Experimentally, unstrained Sr2MnWO6 (P21/c) has a volume of 12.92 Å³/atom (diffraction).
Task: estimate the DFT-HSE06 result for Sr2MnWO6 in P21/c, no. 14 (biaxially strained by +2.4% in the (100) plane) (remark: not the ground state).
Answer: volume 13.3 Å³ per atom

Experimentally, LuTaO4 (P2/c) has a volume of 11.92 Å³/atom (diffraction).
Q: What does MACE-MPA-0 (machine-learned potential) give for M'-lutetium orthotantalate?
A: The volume is 12.6 Å³ per atom.

Task: estimate the DFT-r2SCAN result for NbCr3CN3 in P3m1, no. 156.
Answer: volume 8.9 Å³ per atom

Q: What does PET-MAD-S 1.6 (machine-learned potential) give for TiVRh in P2/c, no. 13 (P = 20 GPa)?
A: The volume is 13.0 Å³ per atom.

Measurements on Cu2CdSnSe4 (I-42m) find a volume of 24.26 Å³/atom (diffraction).
Task: estimate the DFT-PBEsol result for copper cadmium tin selenide (Cu2CdSnSe4) in Pmm2, no. 25.
Answer: volume 24.2 Å³ per atom

Task: estimate the DFT-PBEsol result for Ga2S2Te in I41md, no. 109 (biaxially strained by -1% in the (110) plane).
Answer: volume 24.8 Å³ per atom

Task: estimate the DFT-r2SCAN result for Ca2Au2Cd3 in C2/m.
Answer: volume 23.5 Å³ per atom

Q: What does SevenNet-l3i5 (machine-learned potential) give for NaCdF3 in R3c?
A: The volume is 15.1 Å³ per atom.

Task: estimate the DFT (LDA) result for ZrNbMnFe in F-43m.
Answer: volume 14.1 Å³ per atom

In the lab, unstrained C13H10N4O5 (C2) shows a volume of 9.89 Å³/atom (120 K, diffraction).
Q: What does HSE06+D3 give for C13H10N4O5 in C2 (+1.5% biaxial strain in the (010) plane)?
A: The volume is 10.0 Å³ per atom.

Q: What does r²SCAN+rVV10 give for Mn2FePtPd2 in P4mm, no. 99 (+3% uniaxial deformation along [110]) (remark: not the ground state)?
A: The volume is 14.6 Å³ per atom.

Q: What does r²SCAN+D3(BJ) give for SnH3BrClF in Pnma?
A: The volume is 21.2 Å³ per atom.

Q: What does DFT-PBEsol give for Sc2TiC3 in P-3m1, no. 164?
A: The volume is 11.5 Å³ per atom.

Task: estimate the DFT-PBEsol result for Sc4RhPt2Ga in R-3m, no. 166.
Answer: volume 17.3 Å³ per atom

Measurements on InNbO4 (P2/c) find a volume of 11.96 Å³/atom (diffraction).
Task: estimate the r²SCAN+rVV10 result for indium orthoniobate (InNbO4) in P-1, no. 2 (remark: doubtful: the cell isn't fully relaxed).
Answer: volume 11.5 Å³ per atom

Experiment gives Fe2TeO6 (P42/mnm) a volume of 10.71 Å³/atom (diffraction).
Q: What does DFT-r2SCAN give for Fe2TeO6 in P42/mnm?
A: The volume is 10.8 Å³ per atom.